DFT results

Task: estimate the r²SCAN result for YTiSi (P4/nmm).
Answer: largest atomic magnetic moment 0.70 μ_B and absolute value of the spin polarization at E<sub>F</sub> 31 %

Q: What does r²SCAN give for SrRuPdAs<sub>2</sub> (I-4m2) (remark: the magnetic order is undecided)?
A: The largest atomic magnetic moment is 0.10 μ_B, the magnetization is 0.02 T, the absolute value of the spin polarization at E<sub>F</sub> is 18 % and the energy advantage of parallel spin alignment over the best alternative arrangement is 0.0 meV per magnetic atom.

Q: What does r²SCAN give for LiMn<sub>3</sub>N (Pm-3m)?
A: The largest atomic magnetic moment is 3.24 μ_B, the magnetization is 0.00 T, the absolute value of the spin polarization at E<sub>F</sub> is 0.0 % and the energy advantage of parallel spin alignment over the best alternative arrangement is -38 meV per magnetic atom.

Task: estimate the PBE0 result for Li<sub>9</sub>Cr<sub>2</sub>F<sub>15</sub> (Cm).
Answer: largest atomic magnetic moment 2.41 μ_B, magnetization 0.28 T and energy advantage of parallel spin alignment over the best alternative arrangement 0.0 meV per magnetic atom

Q: What does r²SCAN give for MnO(OH) (Cm)?
A: The largest atomic magnetic moment is 3.21 μ_B, the magnetization is 0.00 T and the energy advantage of parallel spin alignment over the best alternative arrangement is -56 meV per magnetic atom.

Q: What does r2SCAN+U give for Li<sub>3</sub>VF<sub>6</sub> (C2/m) (remark: the magnetic order is undecided)?
A: The largest atomic magnetic moment is 1.53 μ_B, the magnetization is 0.23 T and the energy advantage of parallel spin alignment over the best alternative arrangement is 0.0 meV per magnetic atom.

Q: What does r2SCAN+U give for LiMn<sub>2</sub>FeO<sub>6</sub> (R3)?
A: The largest atomic magnetic moment is 3.89 μ_B, the magnetization is 0.13 T and the energy advantage of parallel spin alignment over the best alternative arrangement is -41 meV per magnetic atom.

Q: What does GGA-PBE give for C15 ZrFe2 (Fd-3m)?
A: The largest atomic magnetic moment is 1.89 μ_B, the magnetization is 0.82 T, the absolute value of the spin polarization at E<sub>F</sub> is 10 % and the energy advantage of parallel spin alignment over the best alternative arrangement is 75 meV per magnetic atom.
Experimentally, ZrFe2 (Fd-3m) has an ordered moment of 2.11 μB (for Fe, leaving out a diffuse negative magnetisation, at 4.2 K, by polarised neutron diffraction, on a single crystal) and a saturation moment per atom of 1.047 μB (4.2 K, saturation magnetization).

Task: estimate the r²SCAN result for CaThTcH<sub>6</sub> (F-43m) (remark: the magnetic order is undecided).
Answer: largest atomic magnetic moment 0.08 μ_B, magnetization 0.05 T, absolute value of the spin polarization at E<sub>F</sub> 8 % and energy advantage of parallel spin alignment over the best alternative arrangement 1 meV per magnetic atom

Task: estimate the r²SCAN result for BaU<sub>4</sub>O<sub>12</sub> (Im-3m).
Answer: largest atomic magnetic moment 0.90 μ_B and magnetization 0.00 T

Q: What does r2SCAN+rVV10 give for ZrTi2Pt (P42/mmc)?
A: The largest atomic magnetic moment is 0.34 μ_B, the magnetization is 0.00 T, the absolute value of the spin polarization at E<sub>F</sub> is 0.0 % and the energy advantage of parallel spin alignment over the best alternative arrangement is -7 meV per magnetic atom.

Task: estimate the r2SCAN+rVV10 result for Sc<sub>4</sub>AgC<sub>2</sub>I (R-3m).
Answer: largest atomic magnetic moment 0.11 μ_B, magnetization 0.07 T and absolute value of the spin polarization at E<sub>F</sub> 9 %

Task: estimate the r²SCAN result for Ni3TlSnSe2 (R-3m) (remark: the magnetic order is undecided).
Answer: largest atomic magnetic moment 0.25 μ_B, magnetization 0.08 T, absolute value of the spin polarization at E<sub>F</sub> 19 % and energy advantage of parallel spin alignment over the best alternative arrangement 1 meV per magnetic atom

Task: estimate the r²SCAN result for Ba<sub>2</sub>NiSi (Pmmn) (remark: the magnetic order is undecided).
Answer: largest atomic magnetic moment 0.12 μ_B, magnetization 0.03 T, absolute value of the spin polarization at E<sub>F</sub> 4 % and energy advantage of parallel spin alignment over the best alternative arrangement 0.0 meV per magnetic atom

Q: What does r²SCAN give for MnIrAl<sub>2</sub> (P4/mmm)?
A: The largest atomic magnetic moment is 2.91 μ_B, the magnetization is 0.57 T, the absolute value of the spin polarization at E<sub>F</sub> is 24 % and the energy advantage of parallel spin alignment over the best alternative arrangement is 23 meV per magnetic atom.

Q: What does r²SCAN give for MgZr (P4/mmm)?
A: The largest atomic magnetic moment is 0.50 μ_B, the magnetization is 0.00 T, the absolute value of the spin polarization at E<sub>F</sub> is 0.0 % and the energy advantage of parallel spin alignment over the best alternative arrangement is -9.8 meV per magnetic atom.

Q: What does r²SCAN give for Cu<sub>2</sub>IrO<sub>3</sub> (C2/m)?
A: The largest atomic magnetic moment is 0.74 μ_B, the magnetization is 0.16 T, the absolute value of the spin polarization at E<sub>F</sub> is 87 % and the energy advantage of parallel spin alignment over the best alternative arrangement is 17 meV per magnetic atom.

Q: What does r2SCAN+rVV10 give for Bi<sub>2</sub>MnTe<sub>4</sub> (R-3m)?
A: The largest atomic magnetic moment is 4.47 μ_B, the magnetization is 0.00 T and the energy advantage of parallel spin alignment over the best alternative arrangement is -2 meV per magnetic atom.
Experimentally, it has an ordered moment of 4.04 μB (for Mn, 10 K, neutron powder diffraction).

Q: What does r²SCAN give for ThFe<sub>2</sub>B<sub>2</sub> (I4/mmm)?
A: The largest atomic magnetic moment is 1.58 μ_B, the magnetization is 0.00 T, the absolute value of the spin polarization at E<sub>F</sub> is 0.0 % and the energy advantage of parallel spin alignment over the best alternative arrangement is -16.6 meV per magnetic atom.

Task: estimate the r²SCAN result for NaMo<sub>2</sub>S<sub>4</sub> (Pnnm) (remark: the magnetic order is undecided).
Answer: largest atomic magnetic moment 0.25 μ_B, magnetization 0.00 T, absolute value of the spin polarization at E<sub>F</sub> 0.0 % and energy advantage of parallel spin alignment over the best alternative arrangement -2 meV per magnetic atom

Q: What does r²SCAN give for InCrF4 (P4/mmm)?
A: The largest atomic magnetic moment is 2.36 μ_B, the magnetization is 0.00 T and the energy advantage of parallel spin alignment over the best alternative arrangement is -45 meV per magnetic atom.

Q: What does r2SCAN+rVV10 give for Nb<sub>3</sub>V<sub>4</sub>Pd (Im-3m)?
A: The largest atomic magnetic moment is 0.85 μ_B, the magnetization is 0.00 T, the absolute value of the spin polarization at E<sub>F</sub> is 0.0 % and the energy advantage of parallel spin alignment over the best alternative arrangement is -30 meV per magnetic atom.

Task: estimate the r²SCAN result for NiCr2Se3S (Cm).
Answer: largest atomic magnetic moment 2.79 μ_B, magnetization 0.00 T and energy advantage of parallel spin alignment over the best alternative arrangement -40 meV per magnetic atom

Q: What does r2SCAN+rVV10 give for BiMnCrS<sub>4</sub> (P2/m) (remark: the magnetic order is undecided)?
A: The largest atomic magnetic moment is 4.33 μ_B, the magnetization is 0.67 T, the absolute value of the spin polarization at E<sub>F</sub> is 92 % and the energy advantage of parallel spin alignment over the best alternative arrangement is 1 meV per magnetic atom.